compound; space group; system; functional; result; experimental value
ZnHfWO6; R3, no. 146; -; r²SCANh; computed bandgap 4.31 eV; -
Zr5GaBi2; Cmcm, no. 63; -; r²SCAN+rVV10; computed bandgap 0.00 eV; -
NbFe4Si2; P42/mnm; -; r²SCAN; magnetic moment per atom 1.31 μB/atom; -
Cu2O(SO4); C2/c, no. 15; transition: Néel; HSE06 fit to orders; "mean-field Néel temperature T_N from HSE06 energy mapping 57 K; Curie–Weiss temperature Θ_CW from a spin-model fit to HSE06 energies of magnetic orders 3 K; magnon band width W_mag (HSE06 fit to spin configurations) 45 meV; magnon velocity from HSE06 energy mapping 7.3 km/s"; Cu2O(SO4) (C2/m): Curie-Weiss temperature -75 K (along b, from the magnetic susceptibility, on a single crystal)
Co3Ni; Pm-3n, no. 223; double counting: fixed, bands: pbesol, kelvin: 600; PBEsol+DMFT at 600 K with a fixed double counting, paramagnetic; "gap in the paramagnetic DMFT spectral function 0.0 eV; DMFT mass enhancement 2.54; Sommerfeld coefficient γ per formula unit from DMFT 98.3 mJ/(mol K²); DMFT long-time local moment along one axis in the paramagnetic state, maximum over sites 1.01 Bohr magnetons; largest unscreened (instantaneous) local moment along one axis within DMFT 1.67 Bohr magnetons"; -
NdMn2Ge2; I4/mmm, no. 139; -; r²SCAN; atomic volume 19.0 Å³/atom; -
Li2V3O5; P4_1, no. 76; -; r²SCAN+U; bulk modulus B_0 155 GPa; -
Cs6MgTl6Sn6; R-3, no. 148; -; r²SCAN; atomic volume 41.8 Å³/atom; -
Sr2ZnSiS5; Pbca, no. 61; -; r²SCAN+rVV10; atomic volume 22.7 Å³/atom; -
Nb3Mn3ZnSi2; P-6, no. 174; -; r²SCAN; computed bandgap 0.00 eV; -
Hf2Se5; Pmm2, no. 25; -; r²SCAN+rVV10; atomic volume 26.0 Å³/atom; -
MgHgZn2S4; I-4; light: 450, lifetime: 1, gap: HSE06, bands: semilocal; HSE06, with r²SCAN's spin-orbit correction; computed energy gap of the cell's light-absorbing material 2.59 eV; -